Simulation summary

We ran r2SCAN on AlGaBAs3 (Imm2) and found that its V/N is 19.6 A^3/atom.
When Sb4S5 (P21) (pressure: 2 GPa) is calculated with r²SCAN+D3(BJ), the V/N is 26.0 A^3/atom.
We ran PET-OMat-S (machine-learned potential) on Al2ZnPtSr (I4mm) and found that its V/N is 20.7 A^3/atom.
We ran PBEsol on L12 CuPt3 (Pm-3m) and found that its V/N is 14.2 A^3/atom.
We ran r2SCAN on Y2N (R-3m) and found that its V/N is 21.0 A^3/atom.
We ran PBEsol+D3 on Ga2InAgLa (Imm2) and found that its V/N is 21.1 A^3/atom.
When Ta2V3Fe (R-3m) is calculated with r2SCAN, the V/N is 14.3 A^3/atom.
When CaLaAl2Si2 (C2/m) is calculated with HSE06, the V/N is 22.6 A^3/atom.
When K2Na2TiTe4 (C222) (+1% biaxial strain in the (100) plane) is calculated with HISS, the V/N is 42.8 A^3/atom.
We ran WC on SnCdSr (P63mc) and found that its V/N is 27.8 A^3/atom.
We ran HSEsol on ZrAuIn (P63mc) and found that its V/N is 20.3 A^3/atom.
We ran r²SCAN+SOC on Mo4WNb (P3m1) and found that its V/N is 16.0 A^3/atom.
We ran r²SCAN+D3(BJ) on 1T-hafnium(IV) selenide (P-3m1) and found that its V/N is 25.2 A^3/atom.
We ran LDA on LaLi2AgP2 (P-3m1) and found that its V/N is 16.9 A^3/atom.
We ran PBEsol on elemental iron (Fm-3m) (pressure: 2.5 GPa) (remark: doubtful) and found that its V/N is 9.8 A^3/atom. As measured, Fe (Fm-3m) at ambient pressure has a volume of 11.58 Å³/atom (diffraction).
When Ga2AlMo3Sb3 (Fmm2) (-2.4% isotropic strain within the (100) plane) is calculated with PBEsol, the V/N is 16.3 A^3/atom.
When Zn3BeS4 (I-42m) is calculated with r2SCAN, the V/N is 18.1 A^3/atom.
We ran HSE06 on Ag2AcBSe4 (I222) and found that its V/N is 23.0 A^3/atom.
We ran PBEsol on SrPtO3 (Imma) (-2% biaxial strain in the (100) plane) and found that its V/N is 12.1 A^3/atom.
We ran r2SCAN on Mg3Ga2O6 (R3m) and found that its V/N is 11.0 A^3/atom.
We ran PBEsol on HfZrO4 (P-421m) and found that its V/N is 12.6 A^3/atom.
When InCuAgSc (F-43m) is calculated with HISS, the V/N is 17.9 A^3/atom.
We ran LDA on LiMgN3O6 (R3m) and found that its V/N is 10.5 A^3/atom.
We ran EAM (force field) on fcc palladium (uniaxial [110] strain of +3.6%) and found that its V/N is 14.8 A^3/atom. In the lab, unstrained Pd (Fm-3m) shows a volume of 14.71 Å³/atom (diffraction).
We ran LDA+SOC on NaCl-type calcium monoselenide and found that its V/N is 24.4 A^3/atom.
When TeSe2 (C2/m) is calculated with r²SCAN+D3(BJ), the V/N is 31.8 A^3/atom.
We ran PBEsol on La3GeSe2 (C2/m) and found that its V/N is 28.2 A^3/atom.
When ScSrPO (Pmc21) is calculated with r²SCANh, the V/N is 23.8 A^3/atom.
We ran SOGGA on ZrHf3 (Pmm2) and found that its V/N is 21.7 A^3/atom.
We ran r2SCAN on MgSb2 (Pna21) and found that its V/N is 36.1 A^3/atom.
We ran SevenNet-l3i5 (machine-learned potential) on BiMg2PO6 (Cmcm) and found that its V/N is 12.8 A^3/atom. Measurements on BiMg2PO6 (Pnma) find a volume of 12.25 Å³/atom (diffraction).
We ran PET-OMat-S (machine-learned potential) on Cu2HgSnSTe3 (Cm) and found that its V/N is 28.6 A^3/atom.